DFT results

IrRu (No. 166), (11-20) slab, thickness t = 9.4 Å by DFT (PBEsol) -> computed VBM–CBM gap 0.00 eV
HSi3 (No. 164), nanosheet, 2 monolayers by rev-vdW-DF2 -> computed VBM–CBM gap 0.88 eV
GeSSe (No. 156), nanosheet, 3 monolayers by hybrid DFT (HSE06) (remark: doubtful: the step to a band edge, which was taken from another method's bands, may not hold here) -> computed VBM–CBM gap 0.45 eV
AgCl6Cs2Ga (No. 164) by hybrid DFT (HSE06) -> computed VBM–CBM gap 3.83 eV
Al2GaIn3Se6, nanosheet by PBE0@PBE -> computed VBM–CBM gap 3.33 eV
ordered PdGe0.5Si0.5 (No. 51), (100) slab, thickness t = 9.8 Å by DFT (PBE) -> computed VBM–CBM gap 0.00 eV
PbSSeSn (No. 160), (11-20) slab, thickness t = 8.5 Å by HSE06@PBE -> computed VBM–CBM gap 1.48 eV
scandium(III) telluride (No. 166), nanosheet, 3 monolayers by hybrid DFT (HSE06) -> computed VBM–CBM gap 0.93 eV
α-Al2O3 (R-3c), (0001) surface, 6.5 Å film by DFT (PBEsol) -> computed VBM–CBM gap 5.11 eV; vs experiment: bulk Al2O3 (corundum, R-3c): band gap = 9.1 eV (300 K, normal-incidence specular reflectance)
ordered Mg0.6Zn0.4O (No. 12), (100) slab, thickness t = 4.3 Å by DFT-LDA -> computed VBM–CBM gap 0.21 eV
aluminum, (0001)-oriented film, ca. 12 Å thick by DFT (PBE) -> computed VBM–CBM gap 0.00 eV
AuSn2 (Fm-3m), (111) surface, 3.9 Å film by r2SCAN+SOC -> computed VBM–CBM gap 0.00 eV; vs experiment: bulk AuSn2 (Pbca): band gap = 0 eV (a metal, no gap)
BC2Hg3Ru9 (No. 164) by RPBE -> computed VBM–CBM gap 0.00 eV
CGa2S (No. 160), (11-20) slab, thickness t = 10.5 Å by hybrid DFT (HSE06) -> computed VBM–CBM gap 1.87 eV
AgP2S6Sc (No. 163), nanosheet, number of layers: 1 by PBE+D3(BJ) -> computed VBM–CBM gap 1.96 eV
alpha-gallium nitride by HSE06@PBE -> computed VBM–CBM gap 2.93 eV; vs experiment: band gap = 3.5 eV (hexagonal, 0 K)
BiSbSeTe2 (No. 160) by r2SCAN+rVV10 -> computed VBM–CBM gap 0.36 eV
In2AlGa5As8 (Cm) by AM05 (remark: doubtful: the gap is so narrow that the bands may be crossed or inverted) -> computed VBM–CBM gap 0.10 eV
ordered In0.5Al0.5N (No. 156), (11-20) slab, thickness t = 10.0 Å by DFT (r2SCAN) -> computed VBM–CBM gap 1.30 eV; vs experiment: In0.5Al0.5N (alloy, wurtzite, P63mc): optical gap = 2.56 eV (film, sputtered on sapphire, degenerate n-type 10^20-10^21 cm-3, Burstein-Moss shifted)
NOTa (No. 12), (001) slab, thickness t = 12.8 Å by HSE06@PBE -> computed VBM–CBM gap 2.91 eV; vs experiment: bulk NOTa (C2/m): band gap = 2.03 eV (powder, optical)
orthorhombic calcium chloride (No. 58), (001) slab, thickness t = 10.3 Å by hybrid DFT (HSE06) -> computed VBM–CBM gap 6.21 eV; vs experiment: bulk CaCl2 (Pnnm): band gap = 10.5 eV (single crystal, XPS and quantum yield)
gamma-P3N5 (Imm2), (100) surface, 6.5 Å film by DFT-LDA -> computed VBM–CBM gap 0.00 eV; vs experiment: P3N5 (amorphous): optical gap = 5.1 eV (film, approximate value)
ilmenite-type ZnTiO3 (R-3), (0001) surface, 13.8 Å film by DFT (r2SCAN) -> computed VBM–CBM gap 3.48 eV; vs experiment: bulk ZnTiO3 (R-3): band gap = 3.1 eV
ordered Mg0.2Zn0.8S (No. 82) by PBE0@PBE -> computed VBM–CBM gap 4.33 eV
GeSe6Sn2 (No. 162) by LDA (VWN) -> computed VBM–CBM gap 0.22 eV
α-cristobalite SiO2 (P41212), (001) surface, 5.3 Å film by DFT (r2SCAN) -> computed VBM–CBM gap 3.93 eV; vs experiment: bulk SiO2 (amorphous, fused silica): band gap = 9.0 eV (298 K)
InPd, (110)-oriented film, ca. 14 Å thick by DFT (PBEsol) -> computed VBM–CBM gap 0.00 eV
NbWS2TeSe, sheet by DFT (r2SCAN) -> computed VBM–CBM gap 0.00 eV
GaInO3 (No. 148), (0001) slab, thickness t = 18.8 Å by DFT (PBEsol) -> computed VBM–CBM gap 1.72 eV; vs experiment: bulk GaInO3 (β-Ga2O3 type, C2/m): band gap = 3.3 eV (approximate)
tetradymite-type Sb2SeTe2, nanosheet, 2 monolayers by PBEsol+D3(BJ) -> computed VBM–CBM gap 0.40 eV; vs experiment: bulk Sb2SeTe2 (R-3m): band gap = 0.34 eV (296 K, optical transmission)
CdP2SnS6 (R-3), sheet, 1 layer by HSE06@PBE -> computed VBM–CBM gap 2.62 eV
Na4SnS4 (P-421c), (001) surface, 14.0 Å film by DFT (PBE) -> computed VBM–CBM gap 2.03 eV; vs experiment: bulk Na4SnS4 (tetragonal, second modification): band gap = 3.25 eV